Computed values

Formula  Space group  Case  Method  Remark  Result  expt.
rock-salt CsCl  No. 225  -  HSE  -  theoretical band gap 6.10 eV  CsCl (CsCl type, Pm-3m): band gap = 8.3 eV (mostly low-temperature values)
ordered In0.5Ga0.5P0.5As0.5  No. 156  -  LDA  -  atomic volume 23.5 Å^3/atom  -
CsCuI3  No. 20  -  GGA-PBEsol  doubtful: the gap is so narrow that the bands may be crossed or inverted  theoretical Eg^dir 0.346 eV  -
SiO2  No. 15  uniaxial [010] strain of -1.5%  GGA-PBEsol  -  CBM effective mass 0.54 m₀  SiO2 (amorphous): electron mass = 0.5 m_e (film, tunnelling effective mass, thermally grown thin oxide, Fowler-Nordheim tunnelling)
ordered MoTe0.75S1.25  No. 8  -1.5% (100) biaxial strain, out-of-plane dimension fixed  HSE06@PBE  -  theoretical Eg^dir 1.338 eV  -
ordered InSe0.5S0.5  No. 187  -  HSE06@PBE  -  theoretical Eg^dir 1.121 eV  -
CsCl-type LaHg  -  +1.5% biaxial strain parallel to (001)  GGA-PBEsol  -  atomic volume 28.5 Å^3/atom  unstrained LaHg (Pm-3m): volume = 28.85 Å³/atom (diffraction)
AgCuCl2  No. 166  12 GPa  GGA-PBE  -  atomic volume 16.3 Å^3/atom  -
Li2MnO2F  No. 9  -  r²SCAN  -  net magnetic moment μ 0.67 μB/atom  -
NaFeO2  No. 12  +2.4% (100) biaxial strain, out-of-plane dimension fixed  GGA-PBE  -  net magnetic moment μ 0.00 μB/atom  unstrained NaFeO2 (R-3m): saturation moment per atom = 1.25 μB (in a saturating field, pulsed-field magnetization to 25 T)
HfWO5  No. 6  +1.2% [010]/[001] shear strain  AM05  -  orientationally averaged effective hole mass (harmonic average) 1.996 m₀; strain-induced change in total energy 0.239 meV/atom; shearing stress (τ) 0.507 GPa  -
γ-Si3N4  No. 227  +2.4% biaxial strain parallel to (001)  GGA-PBEsol  -  density 3.890 g/cm³; mean NN distance 1.817 Å; minimum first-shell distance around N 1.798 Å; distance from nitrogen to the furthest atom in its first coordination sphere 1.917 Å; strain perpendicular to the (001) plane -1.716 %  unstrained Si3N4 (γ (cubic spinel), Fd-3m): density = 4.012 g/cm³ (polycrystal)
zinc-blende ZnS  -  -  r²SCAN  -  structural energy difference relative to the P63mc form -1.27 meV/atom  -
AuScSe2  No. 141  constrained to the AgScSe2 lattice  GGA-PBE  -  mean NN distance 2.745 Å; average distance from the Au site to its 4 nearest neighbors 2.757 Å  -
ordered Mg0.5Cd0.5CuO2  No. 6  +1.2% [010]/[100] shear strain  r²SCAN  -  near-Fermi-level density of states (DOS, window half-width ≈ 0.2 eV) 0.316 states/eV per atom; spin polarisation of the electronic states near the Fermi level -99.81 %; max. atomic spin moment ms 0.683 Bohr magnetons  -
ScNi5  No. 191  -  GGA-PBEsol  -  net magnetic moment μ 0.21 μB/atom  -
ordered SnZr0.5Ti0.5O3  No. 25  -  GGA-PBEsol  -  ΔEf -2.45 eV per atom  -
NbMoS4  No. 187  +4.5% biaxial strain parallel to (0001)  PBE+D3(BJ)  -  strain perpendicular to the (0001) plane -1.205 %  -
KCu3MnS4  No. 215  +1.5% biaxial strain parallel to (001)  GGA-PBEsol  -  near-Fermi-level density of states (DOS, window half-width ≈ 0.2 eV) 0.556 states/eV per atom; spin polarisation of the electronic states near the Fermi level 100 %; max. atomic spin moment ms 2.572 Bohr magnetons; strain-induced change in total energy 0.892 meV/atom; average in-plane stress (tensile positive) 0.510 GPa  -
ordered Na0.75Li0.25S  No. 164  -  PET-MAD-S 1.6+D3(BJ) (machine-learned potential)  doubtful: the cell is unstable against strain in DFT  arithmetic mean of the Voigt and Reuss shear moduli 13.88 GPa; VRH Young's modulus 36.44 GPa; elastic stiffness constant C11 63.56 GPa; elastic stiffness constant C12 29.80 GPa; elastic stiffness constant C13 10.18 GPa; elastic stiffness constant C33 66.23 GPa  -
Co4NiPtCu2  No. 10  -  GGA-PBE  -  near-Fermi-level density of states (DOS, window half-width ≈ 0.2 eV) 1.143 states/eV per atom; spin polarisation of the electronic states near the Fermi level -68.53 %; max. atomic spin moment ms 1.761 Bohr magnetons  -
TaRuIrCo  No. 47  -  r²SCAN  -  ΔEf -0.36 eV per atom  -
CoCl2  No. 164  -  HSEsol  -  max. atomic spin moment ms 2.679 Bohr magnetons  CoCl2 (rhombohedral, R-3m): ordered moment = 3.1 μB (for Co, neutron diffraction)
ScAlN2  P3m1  on the lattice of GaAlN2  GGA-PBE  -  mean NN distance 1.905 Å; average distance from the Sc site to its 4 nearest neighbors 1.995 Å  -